DFT results

zinc-blende gallium antimonide (space group #216), uniaxial strain ∥ [110]: +3%, transverse dimensions constant
functional: r2SCAN+D3(BJ)
remark: doubtful: so small a gap may close between the k-points
theoretical band gap: 0.02 eV
lab value: unstrained GaSb (zincblende, F-43m): band gap 0.75 eV (300 K)

Zr6Ba2BCl17 (space group #87)
functional: GLLB-SC
theoretical band gap: 1.93 eV

trigonal Se (space group P3221)
functional: LDA
theoretical band gap: 0.36 eV
lab value: band gap 1.8 eV (hexagonal selenium, quoted experimental value)

SnSi3O8 (space group #12), +2% (010) biaxial strain, out-of-plane dimension fixed
functional: HSE06@PBE
theoretical band gap: 4.93 eV

MoWS2Se2 (space group #187), biaxial ε_∥ = +1.5%, (0001) plane
functional: PBE+D3(BJ)
theoretical band gap: 0.31 eV
lab value: MoWS2Se2 (alloy, P63/mmc): optical gap 1.74 eV (nanostructure, UV-Vis absorbance)

Sn6SSe5 (space group C2/m)
functional: HSEsol
remark: doubtful: the step to a band edge, which was taken from another method's bands, may not hold here
theoretical band gap: 0.00 eV

cubic calcium hafnate, under 9 GPa
functional: PBE
theoretical band gap: 3.73 eV

WV2RuO10 (space group #31)
functional: PBEsol
theoretical band gap: 0.00 eV

AlInP2 (space group #160), under 8 GPa
functional: PBE0@PBE
theoretical band gap: 2.50 eV
lab value: Al0.5In0.5P (alloy, F-43m): smallest direct gap 2.61 eV (film, 6e+17 carriers per cm³, p-type cladding layer in laser structure, photoreflectance)

Hf2CN (space group #123), biaxial ε_∥ = -2.4%, (001) plane
functional: PBEsol
theoretical band gap: 0.00 eV

BiLiSe3 (space group #167), using the LiNbSe3 cell parameters
functional: r2SCAN
theoretical band gap: 0.00 eV

NiRu2 (space group #12), biaxial ε_∥ = -1.5%, (001) plane
functional: RPBE
theoretical band gap: 0.00 eV